Calculated properties

MACE-MPA-0 (machine-learned potential) gives Mg₃TeO₆ (magnesium orthotellurate) (R-3, rhombohedral) a ΔEf of -2.3 eV/atom.
PET-MAD-S 1.6 (machine-learned potential) predicts that AgCuS (copper silver sulfide) (Cmcm, orthorhombic) has a ΔEf of -0.2 eV/atom.
SevenNet-0 (machine-learned potential) gives MgCd₃Se₂Te₂ (P3m1, trigonal) a ΔEf of -0.7 eV/atom.
LDA predicts that ScAlB₂N₄ (P3m1, trigonal) has a ΔEf of -1.2 eV/atom.
PBE predicts that ScAlN₂ (P4/mmm, tetragonal) has a ΔEf of -1.4 eV/atom.
revTPSS gives YSc₅N₆ (P-3m1, trigonal) a ΔEf of -2.0 eV/atom.
PBEsol gives rhombohedral germanium monotelluride a ΔEf of -0.1 eV/atom. Measurements on it find a formation enthalpy of -0.174 eV/atom.
PET-OMat-S (machine-learned potential) predicts that Ga₆AsP₂Sb₃ (P31m, trigonal) has a ΔEf of -0.2 eV/atom.
PBE+D4 gives BiSeCl (bismuth selenide chloride) (Pnma, orthorhombic) (remark: doubtful: it includes the strain energy of another functional's geometry) a ΔEf of -0.7 eV/atom.
MACE-MPA-0 (machine-learned potential) predicts that Li₅NCl₂ (R-3m, rhombohedral) has a ΔEf of -1.2 eV/atom.
PBEsol predicts that PtNiGe₂ (Pmc2₁, orthorhombic) has a ΔEf of -0.4 eV/atom.
PET-OMat-S (machine-learned potential) gives a 2D sheet of CdZnCl₄ a ΔEf of -1.3 eV/atom.
PBEsol predicts that In₄AlP₃As₂ (Cm, monoclinic) has a ΔEf of -0.3 eV/atom.
PBE+D3(BJ) predicts that a sheet of beta-PbO (Pbcm) (1 layer) has a ΔEf of -1.1 eV/atom.
PET-OMAD-S (machine-learned potential) gives a sheet of rhombohedral GeSe (R3m) (1 layer) (remark: doubtful: it includes the strain energy of another functional's geometry) a ΔEf of -0.1 eV/atom.
PBEsol predicts that BaCaMg₈Y₂ (P3m1, trigonal) has a ΔEf of -0.1 eV/atom.
PBEsol gives rocksalt zirconium mononitride a ΔEf of -2.0 eV/atom. Measurements on ZrN (Fm-3m) find a formation enthalpy of -365.3 kJ/mol, or -1.8928 eV/atom (298.15 K).
PET-OMAD-S+D3(BJ) (machine-learned potential) gives a sheet of ScSbSe2Te (R3m) (1 layer) a ΔEf of -0.8 eV/atom.
PBEsol gives MnCu₅ (P2/m, monoclinic) (remark: doubtful: it includes the strain energy of another functional's geometry) a ΔEf of 0.1 eV/atom.
PBE gives anti-CdI2-type dititanium monoxide a ΔEf of -1.8 eV/atom.
PBE predicts that Co₂FeSi (Fm-3m, cubic) has a ΔEf of -0.4 eV/atom. In experiments on it, the formation enthalpy is -154 kJ/mol (powder, 298 K, high-temperature direct synthesis calorimetry).
PET-MAD-S 1.6 (machine-learned potential) predicts that Al5P3N2 (R3m) has a ΔEf of -0.8 eV/atom.
LDA gives ZrTiSi₂ (Pmc2₁, orthorhombic) (remark: doubtful: it includes the strain energy of another functional's geometry) a ΔEf of -0.9 eV/atom.
r2SCAN gives HfO2 (Pbca) a ΔEf of -3.9 eV/atom. Measurements on HfO2 (monoclinic, P21/c) find a formation enthalpy of -3.9547 eV/atom (298 K).
revTPSS gives GeHf₃O₈ (P-4m2, tetragonal) (remark: doubtful: it includes the strain energy of another functional's geometry) a ΔEf of -2.8 eV/atom.
WC gives β-quartz germanium oxide a ΔEf of -1.5 eV/atom. As measured, GeO2 (phase not stated) has a formation enthalpy of -129.2 kcal/mol (298 K, apparently amorphous form, calorimetry).
vdW-DF2 gives delta-GaSe (P63mc) (remark: doubtful: it includes the strain energy of another functional's geometry) a ΔEf of -0.5 eV/atom. In the lab, GaSe (phase not stated) shows a formation enthalpy of -146.4 kJ/mol (298 K).
LDA predicts that a sheet of Ge2SbAlSe5 (P3m1) (1 layer) (remark: doubtful: it includes the strain energy of another functional's geometry) has a ΔEf of -0.4 eV/atom.
PBE predicts that FeCoNi (P3m1) has a ΔEf of 0.0 eV/atom.
SevenNet-l3i5 (machine-learned potential) gives ZnPbNP (P3m1, trigonal) a ΔEf of 0.3 eV/atom.
PBEsol predicts that Ba₄Zr₂TiNbO₁₂ (I4/mmm, tetragonal) (remark: doubtful: it includes the strain energy of another functional's geometry) has a ΔEf of -3.2 eV/atom.
MACE-MPA-0+D3(BJ) (machine-learned potential) gives LiTaO3 (Cmcm) a ΔEf of -2.7 eV/atom. Measurements on LiTaO3 (rhombohedral, R3c) find a formation enthalpy of -1416 kJ/mol, or -2.935 eV/atom (powder, 298 K, oxide melt solution calorimetry with thermochemical cycle).